Computed values

Within SevenNet-l3i5 (machine-learned potential), TiWTaC3 in P3m1 (remark: without LO-TO splitting) is found to have a highest optical phonon frequency at Γ of 641 1/cm.
Within r2SCAN, In₆PAs₅ in P3m1 (remark: without LO-TO splitting) is found to have a highest optical phonon frequency at Γ of 317 1/cm.
Within BEEF-vdW, Ba₂HfFeO₆ in Fm-3m (remark: without LO-TO splitting) is found to have a highest optical phonon frequency at Γ of 692 1/cm.
CuGaSn in F-43m was studied in PBEsol (remark: without LO-TO splitting), where its highest optical phonon frequency at Γ equals 168 1/cm.
K₃AuI₂ in I4/mmm was studied in HISS+SOC (remark: without LO-TO splitting), where its highest optical phonon frequency at Γ equals 111 1/cm.
Within r²SCAN+D3(BJ)-ATM, CsLuTeSe in R3m (remark: without LO-TO splitting) is found to have a highest optical phonon frequency at Γ of 162 1/cm.
Within PBEsol, Ba₄SiGeTe₄Se₄ in Pm (remark: without LO-TO splitting) is found to have a highest optical phonon frequency at Γ of 408 1/cm.
C₄N₆ in Cmce (at 4 GPa) was studied in rVV10 (remark: without LO-TO splitting), where its highest optical phonon frequency at Γ equals 2283 1/cm.
SrAlSi₂ in P-3m1 was studied in SevenNet-l3i5 (machine-learned potential) (remark: without LO-TO splitting), where its highest optical phonon frequency at Γ equals 312 1/cm.
ZrTi2B2 in I4/mmm was studied in PBEsol (remark: without LO-TO splitting), where its highest optical phonon frequency at Γ equals 779 1/cm.
Within r²SCAN+D3(BJ), Te₂O₃F₂ in P-1 (ε_biax = +1% in the (001) plane) (remark: without LO-TO splitting) is found to have a highest optical phonon frequency at Γ of 738 1/cm.
Within r2SCAN, SrAg₂GaGe in Imm2 (remark: without LO-TO splitting) is found to have a highest optical phonon frequency at Γ of 204 1/cm.
Within PBEsol, CuGaSe₂ in P3m1 (remark: without LO-TO splitting) is found to have a highest optical phonon frequency at Γ of 268 1/cm. In experiments on CuGaSe2 (I-42d), the highest zone-centre phonon is 257 cm⁻¹ (polarised infrared reflectivity).
Within HSE06, MgZrCo₄ in F-43m (remark: doubtful: the run may have ended in a false, metastable or unconverged electronic or spin state; without LO-TO splitting) is found to have a highest optical phonon frequency at Γ of 322 1/cm.
Within PBEsol, YPdGe₂ in R-3m (remark: without LO-TO splitting) is found to have a highest optical phonon frequency at Γ of 219 1/cm.
Cu₃Au₂Sn in C2/m (ε_biax = -2% in the (010) plane) was studied in r2SCAN (remark: without LO-TO splitting), where its highest optical phonon frequency at Γ equals 186 1/cm.
Within MACE-MPA-0 (machine-learned potential), Na₂ScO₆Br in R-3 (remark: without LO-TO splitting) is found to have a highest optical phonon frequency at Γ of 676 1/cm.
Within SOGGA, In₅GaAs₂Sb₄ in C2 (ε_biax = +1.5% in the (001) plane) (remark: without LO-TO splitting) is found to have a highest optical phonon frequency at Γ of 213 1/cm.
Within PBEsol, Sc₂Pb in P6₃/mmc (remark: without LO-TO splitting) is found to have a highest optical phonon frequency at Γ of 219 1/cm.
Y₄S₅Te in C2/m was studied in PET-OMAD-S (machine-learned potential) (remark: without LO-TO splitting), where its highest optical phonon frequency at Γ equals 315 1/cm.
Cd2Zn2S3Te in R3m was studied in LDA (remark: without LO-TO splitting), where its highest optical phonon frequency at Γ equals 338 1/cm.
Ti3InO in Cmmm was studied in PBEsol (remark: without LO-TO splitting), where its highest optical phonon frequency at Γ equals 608 1/cm.
Pd₇Cd in Fm-3m (-1.2% axial strain in the [110] direction) was studied in MACE-MPA-0 (machine-learned potential) (remark: without LO-TO splitting), where its highest optical phonon frequency at Γ equals 206 1/cm.
Within PBEsol, MnPt₅ in Cmmm (ε_biax = +1% in the (010) plane) (remark: without LO-TO splitting) is found to have a highest optical phonon frequency at Γ of 218 1/cm.